MgCd$_{4}$Zn$_{3}$S$_{8}$ (Pm), Hg$_{\mathrm{Cd}}$ defect (site 3 of 4), sublattice concentration 1/8 / r²SCAN+D3(BJ)+SOC / calculated widest gap near the Fermi level 1.657 eV / calculated gap between filled and empty levels 1.657 eV
Po$_{2}$Bi$_{2}$Se (R$\bar{3}$m), Br$_{\mathrm{Se}}$ defect, sublattice concentration 1/7 / HSE06+D3(BJ) / calculated widest gap near the Fermi level 0.201 eV / calculated gap between filled and empty levels 0.000 eV
Nb$_{4}$Rh$_{5}$As$_{5}$ (C2) / GW (G₀W₀@r²SCAN) / calculated widest gap near the Fermi level 1.070 eV / calculated gap between filled and empty levels 1.070 eV
beta-NaFeO2-type LiInS$_{2}$, V$_{\mathrm{S}}^{0}$ defect (site 1 of 2), 32-atom supercell / r²SCAN+rVV10 / calculated widest gap near the Fermi level 2.600 eV / calculated gap between filled and empty levels 2.600 eV; vs measured: undoped LiInS2 (Pna21): band gap = 3.6 eV
rhombohedral LiNbO$_{3}$ (R3c), Cu$_{\mathrm{Li}}$ defect, doped with 7.14% copper / evGW0@PBEsol / calculated widest gap near the Fermi level 3.596 eV / calculated gap between filled and empty levels 3.596 eV; vs measured: undoped LiNbO3 (R3c): optical gap = 3.68 eV (direct, stoichiometric composition)
Nb$_{2}$Tl$_{5}$S$_{4}$Br$_{9}$ (C2/m) / r²SCAN / calculated widest gap near the Fermi level 1.958 eV / calculated gap between filled and empty levels 1.958 eV
Cs$_{2}$LuAgCl$_{6}$ (Fm$\bar{3}$m), V$_{\mathrm{Ag}}^{0}$ defect, 40-atom supercell / RS-DDH (remark: doubtful: the k-mesh, or the interpolation on it, may be too coarse) / calculated widest gap near the Fermi level 5.500 eV
SrO$_{2}$ (Cmcm), Sc$_{\mathrm{Sr}}$ defect, sublattice concentration 1/16 / M05 (remark: doubtful) / calculated widest gap near the Fermi level 3.622 eV
skippenite (Bi$_{2}$Se$_{2}$Te) (R$\bar{3}$m) / HSE / calculated widest gap near the Fermi level 1.267 eV / calculated gap between filled and empty levels 1.267 eV; vs measured: Bi2Se2Te (alloy, R-3m): band gap = 0.25 eV (ARPES at 10-80 K)
cassiterite (SnO$_{2}$), Ge$_{\mathrm{O}}$ defect, sublattice concentration 1/16 / HSE / calculated widest gap near the Fermi level 1.738 eV / calculated gap between filled and empty levels 0.722 eV; vs measured: undoped SnO2 (P42/mnm): band gap = 3.6 eV (300 K, optical)
Zn$_{8}$Se$_{3}$Te$_{5}$ (Cm), Se$_{\mathrm{Te}}^{0}$ defect (site 3 of 5), 32-atom supercell / GGA-PBEsol / calculated widest gap near the Fermi level 0.660 eV / calculated gap between filled and empty levels 0.660 eV
Ga$_{3}$AlSb$_{4}$ (C222$_{1}$), V$_{\mathrm{Ga}}^{0}$ defect (site 2 of 2), 32-atom supercell / r²SCAN / calculated widest gap near the Fermi level 0.443 eV / calculated gap between filled and empty levels 0.000 eV